Benchmark for Ag2HgO2 (P43212)

### Volume
| source | value | notes |
|---|---|---|
| GGA-PBE | 17.3 Å³/atom | calculated |
| r²SCAN | 16.2 Å³/atom | calculated |
| HSE | 17.29 Å³/atom | calculated |
| r2SCAN+rVV10 | 15.66 Å³/atom | calculated |
| HSEsol | 15.89 Å³/atom | calculated |
| experiment | 16.05 Å³/atom | diffraction |